## MgSnO2 (I4mm), -0.5% biaxial strain in the (100) plane
rVV10 results
strain energy Es: 0.129 meV atom⁻¹
average in-plane stress (tensile positive): -0.236 GPa

## MgCu2O4 (Pmna)
DD-r2SCANH results
theoretical smallest direct gap: 2.283 eV

## MgZr2Rh (P4mm), at 4.5 GPa
MACE-MPA-0 (machine-learned potential) results
atomic volume: 19 Å³/atom

## ordered Rb0.5K0.5TlBr1.5Cl0.5 (Pm)
PBEsol results
bulk elastic modulus: 18 GPa

## lithium indium ditelluride (LiInTe2) (P-3m1), uniaxial strain ε = +1.5% along [11-20]
MS1 results
atomic volume: 27 Å³/atom

## SrGa2B2O7 (R32)
HSE06+BSE results
binding energy E_bind of the lowest momentum-direct exciton: 1.367 eV
excitation energy of the lowest-lying bright excitonic state: 4.389 eV
refractive index at 589 nm including excitonic effects: 1.687

## CsAgC2 (P42/mmc)
r2SCAN+D3(BJ) results
direction-averaged optical dielectric constant: 3.193
directionally averaged long-wavelength refractive index: 1.787
optical birefringence (extraordinary minus ordinary): -0.191

## ZrSn2S5Se (Cm)
LDA results
atomic volume: 22 Å³/atom

## YMg5Pd3Zn3 (Imm2)
PBEsol results
atomic volume: 17 Å³/atom

## Na2YAsO4 (P2/m)
SevenNet-l3i5 (machine-learned potential) results
atomic volume: 13 Å³/atom

## lead hafnium oxide (PbHfO3) (R-3)
r2SCAN results
static k value: 14
measured: PbHfO3 (Pbam): static permittivity = 390 (300 K, at 100 kHz)

## Pd4AuGaP (P4/mmm)
PET-OMat-S (machine-learned potential) results
remark: without LO-TO splitting
maximum zone-center phonon frequency (no LO-TO splitting): 326 cm⁻¹

## SiS (Cmc21), +2% biaxial strain in the (010) plane
rVV10 results
density of states within about 0.2 eV of the Fermi energy: 0.034 states/eV per atom
strain energy Es: 6.434 meV atom⁻¹
average in-plane stress (tensile positive): 2.216 GPa

## indium(II) sulfide (InS) (Pnnm)
SCAN+rVV10 results
theoretical energy gap: 1.6 eV
measured: band gap = 1.9 eV (orthorhombic)

## ScAl5N6 (P-4m2), +1.6% (110) biaxial strain
DD-RSH-CAM results
theoretical energy gap: 4.6 eV

## Zn5S4Se (I-4)
Stillinger-Weber (force field) results
arithmetic mean of the Voigt and Reuss shear moduli: 28.45 GPa
Young's modulus (Voigt–Reuss–Hill average): 76.15 GPa
elastic stiffness constant C11: 114.6 GPa
elastic stiffness constant C12: 61.82 GPa
elastic stiffness constant C13: 61.91 GPa
elastic stiffness constant C33: 107.5 GPa

## BeHg3S4 (P-43m)
PBEsol results
lowest zone-center optical phonon frequency (negative if imaginary): 26.60 cm⁻¹
optical birefringence (extraordinary minus ordinary): 0.000

## NiPt (Pm-3m), in the unit cell of NiAl
HISS results
theoretical energy gap: 0.0 eV
measured: unstrained Pt0.5Ni0.5 (alloy, disordered fcc, Fm-3m): band gap = 0 eV (a metal, no gap)

## Cu2HgSiSeTe3 (Cm), uniaxial strain ε = -1.2% along [100]
PET-OMAD-S (machine-learned potential) results
lowest zone-center optical phonon frequency (negative if imaginary): 33.06 cm⁻¹

## Zr3IrGa5 (P-62m)
r2SCAN results
density of states within about 0.2 eV of the Fermi energy: 0.360 states/eV per atom

## RbO2Cl (Cmcm), +0.5% (001) biaxial strain
MVS results
theoretical energy gap: 3.0 eV

## NiCu2Zn (Fm-3m)
WC results
theoretical energy gap: 0.0 eV

## Hf3Te2 (I4/mmm), +1.5% (001) biaxial strain
rVV10 results
lowest zone-center optical phonon frequency (negative if imaginary): 55.76 cm⁻¹

## ordered Mg0.2Hg0.8S0.2Te0.8 (I-4m2)
r2SCAN results
lattice parameter a: 4.568 Å
c-axis length: 31.73 Å
density ρ: 6.867 g/cm³
average nearest-neighbor distance ⟨dNN⟩: 2.757 Å
minimum first-shell distance around Te: 2.789 Å
longest Te–X distance (X = first-shell neighbor): 2.843 Å

## Nb3Zn (Pm-3m), on the lattice of Zr3Zn
HSE06 results
lowest zone-center optical phonon frequency (negative if imaginary): 118.8 cm⁻¹

## Sr3Al2O6 (I4/mmm)
DD-r2SCANH results
theoretical energy gap: 5.1 eV
measured: Sr3Al2O6 (Pa-3): band gap = 6.3 eV

## Pd3Cd (Pm-3m)
rev-vdW-DF2 results
atomic volume: 16 Å³/atom

## L12 Fe3Pt, +3% biaxial strain in (111), no Poisson relaxation
LDA results
density of states within about 0.2 eV of the Fermi energy: 1.798 states/eV per atom
mean magnitude of the group velocity on the Fermi surface: 2.549 10⁵ m/s
electron spin polarization in an energy window around EF: 32.03 %
max. atomic spin moment ms: 1.512 μB
measured: unstrained Fe3Pt (Pm-3m): ordered moment = 2.7 μB (for Fe)

## Ag5Y (P4/mmm)
PBEsol results
formation energy per atom: -0.1 eV atom⁻¹

## CdZn3Se3Te (R3m)
r2SCAN results
formation energy per atom: -0.7 eV atom⁻¹

## TiPtS2Se2 (P-3m1)
BEEF-vdW results
remark: doubtful: it relaxed to a cell whose proportions differ from the given one's by over 8%
atomic volume: 23 Å³/atom

## CaPd3ZnAl (P2/m)
r2SCAN+rVV10 results
density of states within about 0.2 eV of the Fermi energy: 0.340 states/eV per atom